Computed values

1. ZrTa3Pt2Ge4 (Cm): PBEsol V/N 16.6 A^3/atom
2. BaY4In5 (P4/mmm): r2SCAN V/N 28.6 A^3/atom
3. Ca3Sn (P63/mmc): PET-MAD-S 1.6 (machine-learned potential) V/N 31.2 A^3/atom
4. Be4Sn4P4Bi3Sb (P1): MACE-MPA-0 (machine-learned potential) V/N 24.6 A^3/atom
5. TiSnS3Se (Imm2): PET-OMat-S (machine-learned potential) V/N 23.4 A^3/atom
6. TaMo2Se6 (Cm): rev-vdW-DF2 V/N 20.8 A^3/atom
7. scandium monoselenide (Cmcm): PET-MAD-S 1.6 (machine-learned potential) V/N 20.3 A^3/atom [observed: ScSe (Fm-3m): volume 20.09 Å³/atom (diffraction)]
8. CdSn5Se6 (C2/m): r2SCAN V/N 26.7 A^3/atom
9. anticotunnite dilithium sulfide: r2SCAN V/N 14.4 A^3/atom [observed: Li2S (Fm-3m): volume 15.62 Å³/atom (diffraction)]
10. BaAg2O2 (I41/amd): SevenNet-0 (machine-learned potential) V/N 19.5 A^3/atom
11. La3NbO7 (Cmcm): HSE06 V/N 14.9 A^3/atom [observed: volume 15.01 Å³/atom (diffraction)]
12. BaMnFeP2 (I-4m2): PBEsol V/N 17.4 A^3/atom